Simulation summary

PBE+SOC predicts that LuF3 in P-3m1 (at 12 GPa) has a calculated E_g of 6.54 eV.

Measurements on CuBr (γ, cubic, F-43m) find a band gap of 3.08 eV (direct, at low temperature). PBE predicts that beta-CuBr in P63mc has a calculated E_g of 0.47 eV.

PBEsol predicts that Ni2Cu5 in R-3m (+2.4% biaxial strain in the (0001) plane) has a calculated E_g of 0.00 eV.

PBEsol predicts that InAl2PAs2 in Imm2 (-2.4% biaxial strain in the (010) plane) has a calculated E_g of 1.08 eV.

PBEsol predicts that MgCr4O8 in R-3m has a calculated E_g of 0.00 eV.

When In2Ge2O7 (C2/m) at ambient pressure is measured, the band gap is 4.43 eV. HSE06@PBE gives thortveitite-type indium germanate in C2/m (at 3 GPa) a calculated E_g of 3.89 eV.

Experimentally, Cs2Pb2Br3I3 (alloy, Pnma) has a band gap of 2.17 eV (film, 295 K, optical absorption). PBEsol gives Cs2Pb2Br3I3 in Cmmm (+0.75% biaxial strain in the (010) plane) a calculated E_g of 1.38 eV.

PBEsol+D3(BJ) predicts that a two-dimensional structure of AuGaSSe (on the lattice of InGaSSe) has a calculated E_g of 0.00 eV.